NaCl-type TbAs: calculated and measured properties

Formation energy: calculated: r2SCAN -1.832 eV/atom; PBE -1.547 eV/atom; r²SCAN+rVV10 -1.845 eV/atom | lab: -75 kcal/mol, or -1.63 eV/atom (formation enthalpy, NaCl structure)
Volume: calculated: MACE-MPA-0 (machine-learned potential) 25.12 Å³/atom; PBE 24.98 Å³/atom; PBEsol 23.88 Å³/atom; r²SCAN+rVV10 24.54 Å³/atom; r2SCAN 24.81 Å³/atom; SevenNet-0 (machine-learned potential) 25.11 Å³/atom | lab: 24.73 Å³/atom (diffraction)
Lattice constant a: calculated: PBEsol 5.759 Å | lab: 5.827 Å (NaCl type); 5.82 Å (powder); 5.824 Å (NaCl type)